GGA-PBEsol run on GaIn2Sb3 in Imm2, -0.8% strain applied along the [010] axis finished: volume = 32.2 Å³/atom
SevenNet-l3i5 (machine-learned potential) run on Sn6PbSi3 in Cm, -1.5% uniaxial strain along [100] finished: energy relative to the unstrained cell = 1.029 meV/atom, uniaxial stress, positive in tension = -0.689 GPa
GGA-PBEsol run on SiGe3 in P-4m2 (remark: doubtful: the gap is so narrow that the bands may be inverted) finished: electron effective mass = 0.10 m_e
r²SCAN+D4 run on Sb2O3 in Fd-3m finished: volume = 17.0 Å³/atom [observed: volume = 17.34 Å³/atom (diffraction)]
GGA-PBEsol run on RhLaGe3 in I4mm, (110) plane strained biaxially by +3%, remaining dimensions unchanged finished: density of states within about 0.2 eV of the Fermi level = 0.324 states/eV per atom, energy relative to the unstrained cell = 24.71 meV/atom, mean in-plane stress, positive in tension = 6.420 GPa
GGA-PBEsol run on LaCrO3 in R-3c, +1.5% uniaxial strain along [0001] finished: theoretical smallest direct gap = 1.333 eV [observed: unstrained LaCrO3 (orthorhombic, Pnma): optical gap = 3.4 eV (optical measurement)]
GGA-PBE run on Ni8Co8Ti6Ge7 in Fm-3m finished: largest spin moment on one atom = 0.000 μB
SCAN run on Pb2SSe in P4/mmm, -2.4% biaxial strain in the (001) plane finished: energy relative to the unstrained cell = 16.57 meV/atom, mean in-plane stress, positive in tension = -4.064 GPa
MACE-MPA-0 (machine-learned potential) run on TaPb2LaO6 in R-3, R-3 atomic arrangement with 73% mixed pairs finished: volume = 16.0 Å³/atom
r²SCAN+rVV10 run on antifluorite Mg2Ge in Fm-3m, at 0.5 GPa finished: electron effective mass = 0.24 m_e [observed: Mg2Ge (CaF2 type, Fm-3m) at ambient pressure: electron mass = 0.18 m_e (lowest conduction subband at X)]
GGA-PBE run on MoWN2 in P3m1, +0.5% strain applied along the [11-20] axis finished: volume = 11.9 Å³/atom
MACE-MPA-0 (machine-learned potential) run on zinc-blende CuO, external pressure of 1 GPa finished: volume = 11.5 Å³/atom [observed: CuO (C2/c) at ambient pressure: volume = 10.13 Å³/atom (diffraction)]
GGA-PBE run on PdCoSi2 in P2_1 finished: density of states within about 0.2 eV of the Fermi level = 0.422 states/eV per atom
GFN1-xTB (tight binding) run on Sn2Si3Ge5 in R3m, shear strain of +2.25% between the [010] and [001] directions finished: energy relative to the unstrained cell = 1.079 meV/atom, shear stress = 0.616 GPa
Stillinger-Weber (force field) run on Cd2HgSTe2 in Imm2 finished: volume = 30.7 Å³/atom
AM05 run on GeSi2N4 in Pm finished: electron effective mass = 0.40 m_e
LAK run on Ga2In3P5 in I-4m2, +2.4% strain applied along the [100] axis finished: volume = 24.6 Å³/atom
GGA-PBE run on Fe2BiTiO6 in R3, external pressure of 3 GPa finished: change in volume = -2.088 %
LDA run on tetragonal TiPbO3 in P4mm finished: volume = 12.1 Å³/atom [observed: volume = 12.67 Å³/atom (158 K, diffraction)]
GGA-PBEsol run on PbSi in Pm-3m (remark: doubtful: it includes the strain energy of another functional's geometry) finished: energy relative to the I-4m2 structure = 20.67 meV/atom
GGA-PBEsol run on SiGe in Pmma, ε_biax = +3% in the (010) plane finished: volume = 22.5 Å³/atom
r²SCAN run on Ta2V2BaO9 in Cmc2_1 finished: magnetic moment = 0.29 μB/atom
SevenNet-l3i5 (machine-learned potential) run on SbGaN2 in P3m1 (remark: doubtful: it relaxed to a cell whose proportions differ from the given one's by over 8%) finished: volume = 15.1 Å³/atom
LDA run on V3NbS4Se4 in P3m1 finished: density of states within about 0.4 eV of the Fermi level = 0.668 states/eV per atom, spin polarisation near the Fermi level = -6.20 %, largest spin moment on one atom = 0.596 μB